{"compound": "Ta2NbTi2C5", "space_group": "Cm, No. 8", "method": "DFT-r2SCAN", "mean density of states in a window of roughly ±0.4 eV centred on E_F [states/eV per atom]": 0.297}
{"compound": "Ag2Na3Cl5", "space_group": "R-3m, No. 166", "method": "DFT-PBE", "ΔE_f [eV/atom]": -1.3}
{"compound": "Pt", "method": "EAM (force field)", "V/N [Å³ per atom]": 15, "observed": "volume = 15.08 Å³/atom (diffraction)"}
{"compound": "Nb2Cr2CN", "space_group": "P4mm", "system": "W substituting for Nb (next to 4 C and 1 N), 1 in 8", "method": "r2SCAN+rVV10", "mean density of states in a window of roughly ±0.4 eV centred on E_F [states/eV per atom]": 0.411}
{"compound": "Ga3AlAs4", "space_group": "P3m1", "system": "(11-20) surface, 6.0 Å film", "method": "HSE06@PBE", "calculated bandgap energy [eV]": 1.5, "observed": "Ga0.75Al0.25As (alloy, F-43m): band gap = 1.81 eV (film, 300 K, direct, reflectivity)"}
{"compound": "ThCr2Si2-type KNi2Se2", "space_group": "I4/mmm", "system": "neutral K vacancy, 25-atom cell, from the pure elements", "method": "PET-OMat-S (machine-learned potential)", "formation energy [eV]": 1.3}
{"compound": "Hf2ZrBa3O9", "space_group": "P4/mmm, No. 123", "system": "Fe-for-Hf substitution, 1/4 substitution", "method": "DFT-PBEsol", "remark": "doubtful: the moment doesn't fit the electron count, so bands are partly filled on this k-mesh", "total magnetization of the cell [Bohr magnetons]": 3.838, "highest spin moment of any atom [Bohr magnetons]": 2.856}
{"compound": "AuRb", "space_group": "Pm-3m, No. 221", "system": "Hg-for-Au substitution, 1/16 substitution", "method": "RPBE", "remark": "doubtful: it includes the strain energy of another functional's geometry", "substitutional energy [eV]": -0.2}
{"compound": "GeSi5", "space_group": "P3m1", "method": "GFN1-xTB (tight binding)", "calculated width of the largest electronic gap close to E_F [eV]": 0.465, "calculated gap between the highest occupied and lowest unoccupied levels [eV]": 0.465}
{"compound": "ordered W0.5Mo0.5Se2", "space_group": "Pmma, No. 51", "system": "two-dimensional structure, thickness 1 layer", "method": "PBE+D3(BJ)", "IP [eV]": 5.2}
{"compound": "WTaSe4", "space_group": "P-6m2, No. 187", "system": "neutral Se vacancy (next to 3 Ta), supercell size: 24 atoms, reference: pure elements", "method": "SevenNet-l3i5 (machine-learned potential)", "remark": "doubtful: it includes the strain energy of another functional's geometry", "formation energy [eV]": 2.1}
{"compound": "ordered Sc0.5In0.5N(010) surface", "space_group": "C2/m, No. 12", "system": "4.8 Å slab", "method": "DFT (LDA)", "surface energy γ [J/m^2]": 2.6}
{"compound": "W3MoSi8", "space_group": "P2/m", "system": "Hf substituting for W (site 1 of 2), 1 in 6", "method": "DFT-PBEsol", "mean density of states in a window of roughly ±0.4 eV centred on E_F [states/eV per atom]": 0.233}
{"compound": "NiPtSi2(100) surface", "space_group": "Pmn21, No. 31", "system": "5.3 Å slab", "method": "DFT-PBEsol", "mean distance to the closest neighbouring atom [Å]": 2.289, "height difference between the highest and lowest nuclei in the film [Å]": 3.376, "minimum atomic pair distance r_min [Å]": 2.229}
{"compound": "Al2PAs", "space_group": "R3m", "system": "Zn substituting for Al (next to 4 As), 1 in 16", "method": "PBEsol+D3", "remark": "doubtful: it includes the strain energy of another functional's geometry", "substitutional energy [eV]": 1.2}
{"compound": "Rb3Cs3Cl3I2Br", "space_group": "Cmm2, No. 35", "method": "DFT-PBEsol", "ΔE_f [eV/atom]": -1.8}
{"compound": "Mo2WNbTa2(010) surface", "space_group": "Cmm2, No. 35", "system": "6.9 Å slab", "method": "r2SCAN+D3(BJ)", "remark": "doubtful: it includes the strain energy of another functional's geometry", "surface energy γ [J/m^2]": 3.3}
{"compound": "Ga3P2As(010) surface", "space_group": "Cm, No. 8", "system": "5.8 Å slab", "method": "DFT (LDA)", "electron affinity (EA) [eV]": 5.2}
{"compound": "ordered In0.5Ga0.5Se", "space_group": "R3m, No. 160", "system": "two-dimensional structure, thickness 1 layer", "method": "PBE0@PBE", "calculated bandgap energy [eV]": 3.0}
{"compound": "MoSTe", "system": "P-for-S substitution in a sheet, 14.3% P substitution", "method": "SCAN", "total magnetization of the cell [Bohr magnetons]": 1, "highest spin moment of any atom [Bohr magnetons]": 0.179}
{"compound": "AlGa2P2As", "space_group": "Cm, No. 8", "method": "DFT-PBEsol", "m_h* (harmonic average over directions) [m_e]": 0.216, "G_H [GPa]": 47.40, "VRH-averaged elastic modulus E [GPa]": 118.8}
{"compound": "GeSiO4", "space_group": "Cmmm", "method": "DFT-PBEsol", "lattice parameter a [Å]": 6.084, "lattice parameter b [Å]": 6.141, "lattice parameter c [Å]": 2.795}
{"compound": "ZnCd3SeSTe2", "space_group": "Cm, No. 8", "method": "HSE06@PBE", "calculated bandgap energy [eV]": 1.3}
{"compound": "InGaS2Te", "space_group": "Imm2", "method": "DFT-r2SCAN", "calculated bandgap energy [eV]": 2.2}
{"compound": "Ta2Si", "space_group": "I4/mcm, No. 140", "method": "DFT (LDA)", "mean density of states in a window of roughly ±0.4 eV centred on E_F [states/eV per atom]": 0.592}
{"compound": "rock-salt TiC", "space_group": "Fm-3m", "system": "(110) surface, 7.7 Å film", "method": "DFT-PBE", "surface energy γ [J/m^2]": 3.6, "observed": "TiC (Fm-3m): mean surface energy = 1.19 J/m² (polycrystal)"}
{"compound": "Sn4S5TeSe2", "space_group": "Cm", "system": "As substituting for S (site 4 of 4), 1 in 10", "method": "DFT (LDA)", "mean density of states in a window of roughly ±0.4 eV centred on E_F [states/eV per atom]": 0.220}
{"compound": "Au3AgCs4O4", "space_group": "Fmm2, No. 42", "method": "DFT-r2SCAN", "calculated width of the largest electronic gap close to E_F [eV]": 1.685, "calculated gap between the highest occupied and lowest unoccupied levels [eV]": 1.685}
{"compound": "Hf3Ge2(100) surface", "space_group": "P4/mbm, No. 127", "system": "3.5 Å slab", "method": "DFT-r2SCAN", "workfunction [eV]": 4.0}
{"compound": "B2 W0.5Mo0.5(110) surface", "system": "8.9 Å slab", "method": "DFT-PBEsol", "surface energy γ [J/m^2]": 3.4}
{"compound": "NiPtTe2", "space_group": "R3m, No. 160", "method": "DFT (LDA)", "mean density of states in a window of roughly ±0.2 eV centred on E_F [states/eV per atom]": 0.538, "avg. Fermi velocity v_F [10⁵ m/s]": 6.553, "G_H [GPa]": 25.32, "VRH-averaged elastic modulus E [GPa]": 68.26, "C11 [GPa]": 142.7, "C12 [GPa]": 80.50}
{"compound": "Fe2O3", "space_group": "R-3c, No. 167", "method": "rigid-ion Morse (force field)", "V/N [Å³ per atom]": 10, "observed": "Fe2O3 (C2/c): volume = 10.07 Å³/atom (293 K, diffraction)"}